Simulation summary

PbCdSe2 (P-4m2, #115) by CAM-B3LYP -> computed min. direct gap 3.947 eV
In2Ga2Sb3As (P3m1, #156), +1.5% biaxial strain in the (0001) plane by DFT-r2SCAN -> atomic volume 31.2 Å3/atom
LaAg2Al2 (I4/mmm, #139) by DFT-r2SCAN -> atomic volume 21.5 Å3/atom
InAl3N4 (P3m1), +3% uniaxial strain along [0001], other dimensions held by PBEsol+D3(BJ) -> computed min. direct gap 1.103 eV
FePt2Ni2 (C2/m) by DFT-PBEsol -> net spin moment 0.88 Bohr magnetons per atom
LiIrS2 (R-3m, #166) by r2SCAN+D3(BJ) -> formation enthalpy -0.91 eV atom⁻¹
Sr2SnS4 (Ama2, #40) by BEEF-vdW -> formation enthalpy -1.52 eV atom⁻¹
HfZrTi2Si4 (Pm) by PET-OMat-S (machine-learned potential) -> formation enthalpy -0.81 eV atom⁻¹
ZrPt2S2Te4 (P3m1, #156), +2.25% biaxial strain in the (0001) plane by DFT-HSE06 -> electronic DOS in a window of about ±0.2 eV centered on the Fermi energy 0.316 states/eV per atom
Ga2SSeTe (Cm) by DFT-PBEsol (remark: doubtful) -> ε_s 12.6
BaBe2As2 (I4/mmm, #139), on the lattice of BaBe2P2 by DFT-PBEsol -> electronic DOS in a window of about ±0.2 eV centered on the Fermi energy 0.066 states/eV per atom
PdAuPtSn2 (P3m1) by DFT (LDA) -> bulk modulus 142 GPa
Y2VSbO8 (I-4m2, #119) by DFT (LDA) (remark: doubtful: it includes the strain energy of another functional's geometry) -> formation enthalpy -2.98 eV atom⁻¹
TaMoSe2Te2 (P3m1), -0.8% biaxial strain in the (0001) plane by r2SCAN+rVV10 -> lowest optical phonon frequency at Γ (imaginary shown as negative) 20.29 cm^-1
CsKH2S2 (Pm, #6), -2% biaxial strain in the (100) plane by vdW-DF3-opt2 -> computed min. direct gap 2.854 eV
V2NP (P6_3/mmc, #194) by DFT-PBEsol -> bulk modulus 246 GPa
KRhTe2 (R-3m, #166) by PET-MAD-S 1.6 (machine-learned potential) -> bulk modulus 41 GPa
ZrPd6Sb (P4/mmm) by DFT-r2SCAN -> formation enthalpy -0.60 eV atom⁻¹
RhAu (I4_1/amd, #141) by PBEsol+DMFT -> computed bandgap 0.00 eV
TiSnS4 (I-4) by DFT-PBEsol -> bulk modulus 14 GPa
Cd2SnSiBi4 (I-42m, #121) by r2SCAN+SOC -> formation enthalpy 0.17 eV atom⁻¹
HfZr2GeO8 (Cmm2) by DFT-PBEsol -> ε_s 46.3
InAl7N5AsP2 (Pm, #6), -1% uniaxial strain along [010] by DFT-r2SCAN (remark: without LO-TO splitting) -> ω_max(Γ) 726 cm^-1
Sc3In2AlN6 (P2/m, #10) by DFT-PBEsol -> m_h* (harmonic average over directions) 0.281 mₑ, polycrystalline shear modulus in the Voigt-Reuss-Hill approximation 134.6 GPa, aggregate Young's modulus Y (VRH) 330.9 GPa, ν_VRH 0.229, longitudinal sound speed in the polycrystalline material 8.077 km s⁻¹
V3Ag4 (P6/mmm) by DFT-HSE06 -> electronic DOS in a window of about ±0.2 eV centered on the Fermi energy 0.471 states/eV per atom
LiBC4N4 (P-43m) by r2SCAN+D3(BJ)-ATM -> formation enthalpy -0.07 eV atom⁻¹
Re2GaC (P6_3/mmc, #194) by PET-OMat-S (machine-learned potential) -> polycrystalline shear modulus in the Voigt-Reuss-Hill approximation 30.68 GPa, aggregate Young's modulus Y (VRH) 88.16 GPa, elastic modulus C11 261.2 GPa, elastic modulus C12 221.9 GPa, elastic modulus C13 195.1 GPa, elastic modulus C33 348.5 GPa
BeCd3HgTe5 (P1, #1) by DFT-r2SCAN -> calculated density 6.100 g cm⁻³, mean NN distance 2.649 Å, lattice parameter a 6.390 Å, unit cell dimension b 7.784 Å, cell parameter along the c axis 7.795 Å, average distance d_avg from Cd to the 4 nearest atoms 2.835 Å
AcCuSeO6 (P312, #149) by DFT-r2SCAN (remark: doubtful: two programs disagree under PBEsol) -> highest spin moment of any atom 1.009 μ_B
Sr2Pd (I4/mmm) by MACE-MPA-0 (machine-learned potential) -> elastic modulus C44 6.96 GPa, ν_VRH 0.293, longitudinal sound speed in the polycrystalline material 2.797 km s⁻¹, transverse sound velocity v_t of the polycrystalline aggregate 1.513 km s⁻¹, elastic Debye temperature θ_D 153.0 K
L12 TiPt3 (Pm-3m, #221), at 4 GPa by r2SCAN+rVV10 -> atomic volume 14.8 Å3/atom [lab value: TiPt3 (Pm-3m) at ambient pressure: volume 14.80 Å³/atom (diffraction)]
Ba3Ca (Fm-3m) by DFT-r2SCAN -> calculated density 3.183 g cm⁻³, mean NN distance 4.247 Å, lattice parameter a 9.808 Å, mean bond length between the Ca site and its 8 nearest neighbours 4.247 Å